formula	symmetry	case	method	atomic volume [A^3/atom]	measured
orthorhombic Li2CuAl	Pmmm	-	DFT-PBEsol	13.6	-
orthorhombic CaAl	Pnma	-	DFT-r2SCAN	28.5	-
triclinic Mn3PdO8·4H2O	P-1	-	r²SCAN+rVV10	9.8	-
monoclinic NaNi2AlO6	C2/m	-	DFT-r2SCAN	11.3	-
orthorhombic RhPt2	Cmcm	-	r²SCAN+rVV10	14.7	-
MgNi2Au13CdIn	P3	-	DFT-r2SCAN	17.0	-
trigonal Rb2NiTeO6	P-3m1	-	r²SCAN+U	16.5	-
rhombohedral CuV13Mo14O77	R3	-	r²SCAN+rVV10	13.6	-
Sr3Ga2Ge4O14	P321	-	DFT-r2SCAN	13.0	-
Ba3Sr4Ge13	P21/m	-	DFT-r2SCAN	26.9	-
tetragonal Cs3Sr2Ta3O10	I4/mmm	-	r²SCAN+rVV10	24.1	-
CaPb2O2Br2	Pnma	-	r²SCAN+rVV10	27.0	-
monoclinic K3InSb2	P2_1/c	-	r²SCAN+rVV10	34.7	-
ScMoO2	C2/c	-	r²SCAN+U	14.0	-
Cu3ScO6	C2/m	-	r²SCAN+U+rVV10	10.9	-
monoclinic La2TbAu2As4	C2/m	-	DFT (LDA)	23.5	-
trigonal Ni9BC4N	P3m1	-	DFT-r2SCAN	9.6	-
triclinic PbCdZn4BeIn8Se20	P1	-	r²SCAN+rVV10	26.5	-
o-SiP2	Pnma	-	DFT-r2SCAN	21.5	SiP2 (Pa-3): volume = 15.28 Å³/atom (diffraction)
InNb2S4	R-3m	-	r²SCAN+rVV10	19.9	-
ZrInAl2	P4/mmm	-	DFT-r2SCAN	18.8	-
monoclinic LaAcN2	Pc	NM calculation	r²SCAN+rVV10	19.9	-
rhombohedral CuZn7Al7SnP8S8	R3m	-	r²SCANh	20.2	-
NaLaS2	C2/m	-	DFT-r2SCAN	25.4	-
orthorhombic La2ZrS5	Pnma	-	r²SCAN+rVV10	21.9	volume = 21.71 Å³/atom (100 K, diffraction)
Re2FeNi12Rh8B6	Fm-3m	-	DFT-r2SCAN	10.9	-
tetragonal Lu3Ag2Zn2	I4/mmm	-	DFT-r2SCAN	20.4	-
cubic pyrochlore Sc2Ge2O7	-	-	DFT-r2SCAN	10.1	-
Sn(AsF6)2	P213	-	DFT-r2SCAN	13.9	-
orthorhombic Cs3TaO4	Pnma	-	DFT-r2SCAN	25.0	-
Be2SiC2	P42/nmc	-	r²SCAN+rVV10	8.2	-
tetragonal SrBi2O4	P4_2/mbc	-	r²SCAN+rVV10	21.4	-